Computed values

| compound | symmetry | system | method | result | experiment |
|---|---|---|---|---|---|
| CsAlSi | P-6m2, no. 187 | - | HSE06 | theoretical lowest direct bandgap 1.005 eV | - |
| Pb2Sb2O7 | C2/m, no. 12 | with the lattice vectors of Ca2Sb2O7 | r2SCAN | theoretical lowest direct bandgap 1.542 eV | - |
| ordered Ga0.8Al0.2P0.8As0.2 | Imm2, no. 44 | (010) in-plane biaxial strain of -0.8% | optB86b-vdW | theoretical lowest direct bandgap 1.379 eV | - |
| Ag2CdGeS4 | I-42m, no. 121 | -1% strain applied along the [100] axis | B3LYP | theoretical lowest direct bandgap 1.936 eV | unstrained Ag2CdGeS4 (orthorhombic, Pna2_1, Pna21): band gap = 2.32 eV |
| SiP | R-3m, no. 166 | at 1.5 GPa | GW (G0W0 from HSE06) | theoretical lowest direct bandgap 2.818 eV | SiP (Cmc21) at ambient pressure: band gap = 1.71 eV |
| Be3Mg5S6Se2 | P3m1 | - | HSE06 | theoretical lowest direct bandgap 3.582 eV | - |
| ordered Cd0.25Zn0.75Se0.25Te0.75 | Amm2, no. 38 | - | GW (G0W0 from r2SCAN) | theoretical lowest direct bandgap 1.922 eV | - |
| SrCaAsI | R3m, no. 160 | - | HSE06 | theoretical lowest direct bandgap 2.524 eV; hole eff. mass (directional harmonic avg.) 0.622 m₀ | - |